Calculated properties

With r2SCAN meta-GGA, we obtain for HfN (hafnium nitride) [P6_3/mmc, No. 194] an a-axis length of 3.133 Å, a unit-cell edge length c of 5.415 Å, a theoretical density of 13.89 g cm⁻³, a ⟨dNN⟩ of 2.259 Å and a shortest interatomic contact of 2.259 Å. When HfN (NaCl type, Fm-3m) is measured, the density is 13.6 g/cm³.
With DFT (PBEsol), we obtain for a neutral V vacancy (site 3 of 3) in V6WMo [P4/mmm] (32-atom cell, from the pure elements) an E_f of 3.0 eV.
Calculations on the (100) face of RbCaCl3 (rubidium calcium chloride) [I4/mcm, No. 140] (d_slab = 7.4 Å) with HSE06 hybrid DFT yield an electron affinity χ of 1.8 eV.
Calculations on CsBr3 (cesium tribromide) [Pnma, No. 62] with HSE06 hybrid DFT yield a ΔHf of -1.1 eV per atom. In the lab, it shows a formation enthalpy of -432.6 kJ/mol (298.15 K, National Bureau of Standards evaluation of measurements).
With HISS, we obtain for Ti3Zn2N [P4_132, No. 213] a density of states N(E) averaged over approximately EF ± 0.4 eV of 0.672 states/eV per atom.
With GW (G₀W₀@r2SCAN), we obtain for α-quartz germanium dioxide [P3_121, No. 152] a calculated maximum gap around the Fermi energy of 6.448 eV and a calculated energy of the lowest unoccupied state relative to the highest occupied state of 6.448 eV. In experiments on it, the band gap is 6.6 eV (hexagonal, quartz type).
Calculations on ZrCuGe(001) [P4/nmm, No. 129] (d_slab = 20.0 Å) with DFT (PBEsol) yield a surface energy γ of 2.1 J/m^2.
Calculations on CsNa2TaS4(100) [I-42m, No. 121] (d_slab = 14.4 Å) with DFT (PBEsol) yield a surface energy γ of 0.2 J/m^2.
Calculations on Sb substituting for Ge in Au3Cu2Ge [P4/mmm] (1 in 4) with r2SCAN-L (remark: doubtful) yield a density of states N(E) averaged over approximately EF ± 0.4 eV of 0.337 states/eV per atom.
Calculations on the Cu_i^× defect in In8N5P3 [Pm, No. 6] (32-atom simulation cell, with respect to the elemental phases) with DFT (PBEsol) yield an E_f of 0.9 eV.
With HSE12s+SOC, we obtain for the (100) surface of Ba2MgF6 [I4/mmm] (8.0 Å film) (remark: doubtful: it includes the strain energy of another functional's geometry) a surface energy γ of 0.5 J/m^2.
With rev-vdW-DF2, we obtain for Cs2LiSb(010) [Cmcm, No. 63] (d_slab = 21.8 Å) a valence band maximum below the vacuum level of 2.6 eV.